Calculated properties

In3Ga3P2As4 in P3m1, +1.6% (11-20) biaxial strain by HSE06 => calculated bandgap 0.58 eV
ordered GeS0.25Se0.75 in Pm, uniaxially strained by -1% along [010] by rev-vdW-DF2 => calculated bandgap 0.77 eV; vs expt.: GeS0.25Se0.75 (alloy, Pnma): band gap 1.27 eV (nanostructure, diffuse reflectance)
Cs2ScI5 in P4/mmm by HSE06 => calculated bandgap 3.07 eV
BiSb3S3 in R-3m, -2% biaxial strain in the (0001) plane by HSE06+D3(BJ) => calculated bandgap 0.00 eV